Computed values

With PBEsol, we obtain for Ga3AsSb2 (space group P3m1) (+1.2% uniaxial strain along [1-100]) a density of states within about 0.2 eV of the Fermi level of 0.034 states/eV per atom, an energy relative to the unstrained cell of 0.907 meV/atom and a uniaxial stress, positive in tension of 0.980 GPa.
In the lab, NbN (Fm-3m) shows a volume of 10.50 Å³/atom (diffraction). Calculations on NbN (space group Fm-3m) with r²SCAN+SOC yield a volume of 10.7 Å³ per atom.
Calculations on the Li-Ag-In compound Li2Ag3In3 (space group Cm, no. 8) (-1.5% biaxial strain in the (001) plane) with PET-OMAD-S (machine-learned potential) yield an energy relative to the unstrained cell of 3.072 meV/atom and a mean in-plane stress, positive in tension of -1.871 GPa.
With PET-MAD-S 1.6+D3(BJ) (machine-learned potential), we obtain for Zn2AsBr (space group P2, no. 3) (-0.8% biaxial strain in the (001) plane) an energy relative to the unstrained cell of 0.669 meV/atom and a mean in-plane stress, positive in tension of -0.609 GPa.
Calculations on Cd2STe (space group P3m1, no. 156) (+0.75% biaxial strain in the (0001) plane) with Stillinger-Weber (force field) yield a volume of 29.4 Å³ per atom.
Experiment gives Ta2N (hexagonal) a formation enthalpy of -272.4 kJ/mol (298 K). With PBEsol, we obtain for the tantalum nitride Ta2N (space group I41/amd, no. 141) a formation energy of -0.99 eV per atom.
Calculations on the cadmium zinc sulfide CdZnS2 (space group P3m1, no. 156) with PBE yield a bulk modulus of 59 GPa.
In experiments on HfRh3 (Pm-3m), a = 3.916 Å (Cu3Au type). With PBEsol, we obtain for L12 HfRh3 a lattice constant a of 3.889 Å, a density of 13.76 g/cm³, a mean distance to the nearest neighbour of 2.750 Å, a shortest distance from Rh to its first shell of neighbours of 2.750 Å and a longest distance from Rh to its first shell of neighbours of 2.750 Å.
Calculations on the tantalum niobium carbide Ta4NbC5 (space group P-6m2, no. 187) with PET-MAD-S 1.6 (machine-learned potential) yield a lowest optical phonon at the zone centre (negative if imaginary) of 44.40 cm⁻¹.
Calculations on CaGa2P2 (space group P63/mmc) (+2.4% biaxial strain in the (0001) plane, other dimensions held) with PBE yield an energy relative to the unstrained cell of 11.34 meV/atom and a mean in-plane stress, positive in tension of 3.490 GPa.
Experimentally, unstrained ZnO (P63mc) has a band gap of 3.37 eV (powder, 10 K, photoluminescence). With HSE06@PBE, we obtain for wurtzite ZnO (space group P63mc, no. 186) (+2% uniaxial strain along [1-100]) a theoretical band gap of 2.64 eV.
With r2SCAN, we obtain for LaIr3GeSi (space group P63/mmc, no. 194) (remark: doubtful: it includes the strain energy of another functional's geometry) a formation energy of -0.87 eV per atom.
With SCAN, we obtain for the hafnium titanium oxide Hf3TiO8 (space group Amm2, no. 38) (on the lattice of Hf3ZrO8) (remark: doubtful) a hole mass (harmonic mean over directions) of 1.561 m_e.
With PBEsol, we obtain for the nickel germanide Ni5Ge3 (space group C2/c, no. 15) a lattice constant a of 10.69 Å, a lattice constant b of 6.655 Å, a lattice constant c of 6.286 Å, a density of 8.850 g/cm³, a mean distance to the nearest neighbour of 2.359 Å and a β of the conventional cell of 120.9 °.
With r2SCAN, we obtain for a nanosheet of tantalum chromium selenide Ta3CrSe8 (remark: doubtful: it includes the strain energy of another functional's geometry) a formation energy of -0.80 eV per atom.
Calculations on B12GeC2 (space group Cm, no. 8) (-2.4% uniaxial strain along [001]) with PBEsol yield a volume of 7.9 Å³ per atom.
Calculations on PrFe9Si4 (space group I4/mcm) with PBE yield a volume of 12.6 Å³ per atom.
With PBE, we obtain for tetragonal SrHfO3 (space group I4/mcm, no. 140) (+3% biaxial strain in the (001) plane) (remark: doubtful) an energy relative to the unstrained cell of 21.35 meV/atom.
With PBE, we obtain for the barium zirconium hafnium oxide Ba3Zr2HfO9 (space group P-3m1, no. 164) a theoretical band gap of 3.29 eV.
In the lab, In2O3 (Ia-3) shows a = 10.09 Å (powder, X-ray diffraction) and a density of 7.179 g/cm³ (D5_3). With PBE, we obtain for bixbyite In2O3 a lattice constant a of 10.27 Å, a density of 6.809 g/cm³, a mean distance to the nearest neighbour of 2.165 Å and a shortest distance from In to another atom of 2.160 Å.
Calculations on MgCd4Se2Te3 (space group I-4m2) (+0.75% uniaxial strain along [110]) with PBEsol yield a mean transverse strain of -0.315 %.
Measurements on PtS2 (P-3m1) find a highest zone-centre phonon of 343 cm⁻¹ (film, Raman). With MACE-MPA-0+D3(BJ) (machine-learned potential), we obtain for PtS2 (space group P-3m1) (remark: doubtful: it relaxed to a cell whose proportions differ from the given one's by over 8%; without LO-TO splitting) a highest zone-center phonon of 325 cm⁻¹.
Calculations on a nanosheet of nickel iodide NiI2 with TPSS yield a largest spin moment on one atom of 1.299 μB.
Measurements on unstrained CrI2 (Cmc21) find an ordered moment of 2.95 μB (for Cr, 8 K, time-of-flight neutron powder diffraction). With vdW-DF-C09, we obtain for the chromium iodide CrI2 (space group P21, no. 4) (+1.5% biaxial strain in the (010) plane) a largest spin moment on one atom of 3.754 μB.
Measurements on Ca2Pb (Pnma) find a band gap of 0.46 eV (temperature dependence of resistivity). Calculations on the Ca-Pb compound Ca2Pb (space group Fm-3m, no. 225) with HSE06@PBE yield a theoretical smallest direct gap of 1.313 eV.
With PBE+D3, we obtain for the Ba-Sn compound Ba3Sn2 (space group P43212, no. 96) (remark: doubtful: it includes the strain energy of another functional's geometry) a formation energy of -0.85 eV per atom.
With GFN1-xTB (tight binding), we obtain for CSi15 (space group Amm2, no. 38) a bulk modulus of 89 GPa.
With PET-MAD-S 1.6 (machine-learned potential), we obtain for Y2GaIn2As (space group Amm2) a bulk modulus of 47 GPa.
Calculations on the lithium thallium bismuth selenide LiTl2Bi3Se6 (space group C2/m, no. 12) (+0.75% biaxial strain in the (010) plane) with PBE yield a theoretical smallest direct gap of 0.735 eV.
With PBE, we obtain for the sodium tantalum niobium oxide Na2TaNbO6 (space group R-3, no. 148) a density of 5.694 g/cm³, a mean distance to the nearest neighbour of 2.081 Å, a lattice constant a of 5.538 Å, a lattice constant c of 13.70 Å and a mean distance from the Na site to its 3 nearest neighbours of 2.438 Å.
Calculations on the scandium indium aluminum nitride Sc2InAlN4 (space group Cm, no. 8) with r²SCAN+D3(BJ) (remark: doubtful: it includes the strain energy of another functional's geometry) yield a formation energy of -1.40 eV per atom.
In experiments on PtSn4 (Ccce), the volume is 23.39 Å³/atom (diffraction). Calculations on the Pt-Sn compound PtSn4 (space group Ccce, no. 68) with PET-MAD-S 1.6 (machine-learned potential) yield a volume of 24.0 Å³ per atom.